Calculated properties

PBE gives 211 MAX phase AlCZr2(10-10) surface (t_film = 5.7 Å) (remark: doubtful: it includes the strain energy of another functional's geometry) a surface energy of 2.16 J m-2.
HSE06@PBE predicts that a sheet of TlGeF3 (P21/m) (1 layer) has an ionization potential (IP) of 7.12 eV.
r2SCAN+D3(BJ) predicts that monoclinic AsGe (C2/m) has a calculated Eg^dir of 0.590 eV. Measurements on it find a band gap of 0.8 eV (monoclinic layered, single crystal, 77 K, scanning tunnelling spectroscopy).
PBE predicts that monoclinic BiSbSe3(010) surface (Cc) (t_film = 14.9 Å) has an electron affinity χ of 3.88 eV.
PBE+D3(BJ) gives P_Se (site 2 of 3) in trigonal HfPtSe3Te (P3m1) (-1% equibiaxial strain parallel to (0001), P doping level 8.33%) an a-axis length of 3.753 angstrom, a c of 11.39 angstrom, an average distance from the dopant site to its 3 nearest neighbors of 2.385 angstrom and a change in cell volume per atom of -1.023 %.
PBE gives cubic Ba2O6TeZn (Fm-3m) (remark: doubtful) a polycrystalline P-wave velocity of 5.175 km s⁻¹, a shear sound speed (polycrystalline) of 2.743 km s⁻¹ and a Debye characteristic temperature from elastic data of 373.9 K.
PBEsol predicts that monoclinic Al3Cu2(010) surface (C2/m) (t_film = 4.4 Å) has a mean nearest-neighbour distance of 2.549 angstrom, a distance between the top and bottom atomic planes of the slab of 3.480 angstrom and a shortest interatomic contact of 2.540 angstrom.
PBEsol predicts that orthorhombic Al2Cd (Immm) has an incompressibility of 70 GPa.
SevenNet-l3i5 (machine-learned potential) predicts that rhombohedral Co2PSbZr2 (R3m) has an average volume per atom of 17.7 A^3/atom.
MS2 gives cubic B6Ca (Pm-3m) (remark: doubtful: it includes the strain energy of another functional's geometry) a formation energy of -0.41 eV per atom. Experimentally, it has a formation enthalpy of -28.6 kcal/mol (298 K).
HSE06 gives Bi substituting for Sn in rhombohedral K2Sn2O3 (R-3m) (1 in 8) (remark: doubtful) a calculated widest DOS gap near the Fermi level EF of 0.918 eV and a total spin moment ms of the cell of 1 μB.
LDA predicts that rhombohedral AlAsGaN(11-20) surface (R3m) (t_film = 7.0 Å) has an electron affinity χ of 4.28 eV.